Simulation summary

crystal & symmetry & system & experiment & functional & remark & result \\
\hline
tetragonal RbCdSb & P4/nmm & +2.4% biaxial strain in the (001) plane & - & DFT (LDA) & - & softest optical mode frequency at q = 0 (negative if unstable) 39.79 cm-1 \\
Ba3SrTe4 & Pm-3m & -1% uniaxial strain along [110] & - & DFT (PBEsol) & - & theoretical density 5.195 g/cm^3; average nearest-neighbor distance 3.427 Å; minimum first-shell coordination distance d_min of Ba 3.427 Å; maximum first-shell Ba–neighbour separation r_max 3.436 Å; mean lateral strain ε_lat 0.314 % \\
Fe3Si & Fm-3m & - & - & PET-OMat-S (machine-learned potential) & - & softest optical mode frequency at q = 0 (negative if unstable) 250.5 cm-1 \\
BaSnO2 & P4mm & - & - & r2SCAN+rVV10 & - & electron effective mass m* 0.98 mₑ \\
tetragonal ZrS₂ & P4₂/nmc & - & ZrS2 (CdI2 type, P-3m1): electronic permittivity = 9.23 (in the basal plane, 298 K, infrared reflectance); ZrS2 (P-3m1): refractive index = 1.74 (along c) & DFT (PBEsol) & doubtful & mean electronic dielectric constant ε_∞ 15.35; zero-frequency electronic refractive index (directional average) 3.918 \\
tetragonal PtCu₂Al₆ & I4/mmm & at 3 GPa & - & PET-MAD-S 1.6 (machine-learned potential) & - & atomic volume 16.0 Å³/atom \\
CsRbTl2BrCl5 & Imm2 & - & - & PET-OMat-S+D3(BJ) (machine-learned potential) & - & atomic volume 35.5 Å³/atom \\
8H-SiC & P63mc & - & a = 3.079, c = 20.147 Å (8H, 300 K); SiC (alpha, P63mc): density = 3.15 g/cm³ (single crystal, whisker, from specific gravity) & DFT (PBEsol) & - & lattice parameter along the a axis 3.079 Å; cell length c 20.14 Å; theoretical density 3.221 g/cm^3; average nearest-neighbor distance 1.886 Å \\
rocksalt RbH & Fm3̄m & +0.75% biaxial strain in the (001) plane & - & PET-MAD-S 1.6 (machine-learned potential) & - & strain energy per atom 0.333 meV atom⁻¹; half-trace of the in-plane stress tensor (compression negative) 0.254 GPa \\
LiCaPb & P-6m2 & - & a = 4.933, c = 10.99 Å (293 K, diffraction) & DFT (r2SCAN) & - & theoretical density 5.454 g/cm^3; average nearest-neighbor distance 3.006 Å; lattice parameter along the a axis 4.945 Å; cell length c 10.97 Å; mean bond length between the Pb site and its 3 nearest neighbours 2.882 Å \\
La3Rh2 & R-3 & - & - & BLYP & - & formation energy per atom -0.76 eV/atom \\
tetragonal SrPbTi₂O₆ & P4/mmm & - & - & DFT (PBEsol) & doubtful: it includes the strain energy of another functional's geometry & formation energy per atom -2.79 eV/atom \\
tetragonal ZrTi₃VN₅ & I4mm & - & - & RPBE & - & DOS near E_F (about ±0.2 eV) 0.517 states/eV per atom; degree of spin polarisation around E_F 15.55 %; maximum local spin moment 1.045 μ_B \\
wurtzite InSb & - & +2% biaxial strain in the (11-20) plane & - & PET-OMat-S (machine-learned potential) & - & softest optical mode frequency at q = 0 (negative if unstable) 31.17 cm-1 \\
monoclinic Si₄GeCSn₂ & Pm & - & - & DFT (PBEsol) & - & lattice parameter along the a axis 6.727 Å; lattice constant b 3.874 Å; cell length c 6.775 Å; theoretical density 4.331 g/cm^3; average nearest-neighbor distance 2.203 Å; ∠(a, c) of the conventional cell 109.4 degrees \\
TaNbAs2 & R-3m & - & - & DFT (r2SCAN) & - & atomic volume 18.1 Å³/atom \\